{"formula": "ZrTiFe2", "sg": "P4/mmm", "case": "(110) surface, 4.3 Å film", "xc": "DFT-r2SCAN", "remark": "doubtful", "mean nearest-neighbour distance [Å]": 2.449, "z_max − z_min of the slab's atomic positions [Å]": 2.654, "minimum atomic pair distance r_min [Å]": 2.387}
{"formula": "Al2 Eu1 Ge2", "sg": "P-3m1", "experiment": "a = 4.19, c = 7.27 Å (trigonal CaAl2Si2-type, single crystal, 4 K, single-crystal neutron diffraction)", "xc": "DFT-PBEsol", "cell length a [Å]": 4.208, "c-axis lattice parameter [Å]": 6.969, "ρ_calc [g/cc]": 5.456, "mean nearest-neighbour distance [Å]": 2.638, "minimum atomic pair distance r_min [Å]": 2.541}
{"formula": "Ca1 Ga1 Rh2 Si1", "sg": "I4mm", "xc": "MS0", "remark": "doubtful: it includes the strain energy of another functional's geometry", "E_form [eV atom⁻¹]": -0.84}
{"formula": "TlSe-type In0.5Ga0.5Te (100) surface", "case": "12.4 Å film", "xc": "TM", "CBM depth below vacuum [eV]": 4.76}
{"formula": "Mg4 Sb1 Sn1 (101) surface", "sg": "P4/mmm", "case": "15.7 Å film", "xc": "BEEF-vdW", "density of states within about 0.2 eV of the Fermi energy [states/eV per atom]": 0.447}
{"formula": "Fe1 Ga5 Ta1", "sg": "P4/mmm", "xc": "DFT-PBEsol", "cell volume per atom [Å^3/atom]": 15.2}
{"formula": "LaY2In3Te6", "sg": "C2/m", "case": "Sb substituting for Te (site 2 of 2), 1 in 18", "xc": "DFT-r2SCAN", "energy of substitution [eV]": 1.32}
{"formula": "Nb1 Se1 Ti1", "sg": "P4/nmm", "case": "two-dimensional (2D) nanosheet, 2 layers", "xc": "r²SCAN+D3(BJ)", "vacuum work function [eV]": 4.39}
{"formula": "Ga4 Pd1 Rh2 Y1", "sg": "R-3m", "case": "neutral Ga vacancy (V_Ga) (10-fold site), 32-atom cell, from the pure elements", "xc": "PET-MAD-S 1.6 (machine-learned potential)", "defect formation enthalpy ΔHf [eV]": 1.51}
{"formula": "Al1 Cu2 Pt1", "sg": "I-4m2", "case": "Si substituting for Al (Si_Al), 1 in 8", "xc": "HISS", "density of states within about 0.4 eV of the Fermi energy [states/eV per atom]": 0.260}
{"formula": "ordered Hf0.5Ti0.5NiSi", "sg": "R3m", "case": "neutral Si vacancy (V_Si) (4-fold site), 24-atom cell", "xc": "AM05", "computed ε(lowest unoccupied) − ε(highest occupied) [eV]": 0.017}
{"formula": "CsI2", "sg": "C2/m", "xc": "DFT-HSE06", "cell volume per atom [Å^3/atom]": 59.7}
{"formula": "Al1 Mo5 Pt1 Ru1", "sg": "Pmm2", "case": "Ni substituting for Pt (Ni_Pt), 1 in 4", "xc": "SCAN+rVV10", "remark": "doubtful: it includes the strain energy of another functional's geometry", "energy of substitution [eV]": 1.07}
{"formula": "Mo3 P7 Ta2 W2", "sg": "P3m1", "case": "neutral antisite Mo on the P sublattice (Mo_P) (site 4 of 7), 56-atom cell, from the pure elements", "xc": "DFT-PBEsol", "defect formation enthalpy ΔHf [eV]": 5.35}
{"formula": "N4 Ti2 Zr1", "sg": "Cmcm", "xc": "DFT (LDA)", "density of states within about 0.4 eV of the Fermi energy [states/eV per atom]": 0.104}
{"formula": "Li2 S4 Si1 Zn1 (100) surface", "sg": "I-4", "case": "13.8 Å film", "xc": "DFT-PBEsol", "computed direct band gap [eV]": 3.051}
{"formula": "Al1 Fe2 (110) surface", "sg": "I41/amd", "case": "6.3 Å film", "xc": "r²SCAN+rVV10", "magnetic moment per atom [Bohr magnetons per atom]": 1.74}
{"formula": "Ta5Si3 (pentatantalum trisilicide)", "sg": "Fmmm", "case": "Cd substituting for Ta (Cd_Ta) (4-fold site), 1 in 20", "xc": "MS0", "density of states within about 0.4 eV of the Fermi energy [states/eV per atom]": 0.370}
{"formula": "Ba1 Ge3 Pd1", "sg": "I4mm", "xc": "DFT-HSE06", "density of states within about 0.2 eV of the Fermi energy [states/eV per atom]": 0.325}
{"formula": "θ-alumina", "experiment": "band gap = 7.4 eV (θ)", "xc": "OFR2", "computed maximum bandgap in the neighbourhood of the Fermi energy [eV]": 4.847, "computed ε(lowest unoccupied) − ε(highest occupied) [eV]": 4.847}
{"formula": "Co3 Ga3 Ge1", "sg": "R-3m", "case": "neutral antisite Ga on the Co sublattice (Ga_Co), 28-atom cell", "xc": "DFT-r2SCAN", "average outward displacement of the defect's nearest neighbors [Å]": 0.112, "largest host-atom relaxation distance [Å]": 0.179}
{"formula": "Fe1 Ge2 Hf6", "sg": "P31m", "case": "neutral N interstitial (N_i), 27-atom cell", "xc": "optPBE-vdW", "density of states within about 0.4 eV of the Fermi energy [states/eV per atom]": 0.798}
{"formula": "Nb1 Pt2 (110) surface", "sg": "Immm", "case": "4.6 Å film", "xc": "HISS", "computed Eg [eV]": 0.00}
{"formula": "Zr4CuAs", "sg": "P4/mcc", "case": "(101) surface, 8.3 Å film", "xc": "N12", "density of states within about 0.2 eV of the Fermi energy [states/eV per atom]": 1.149}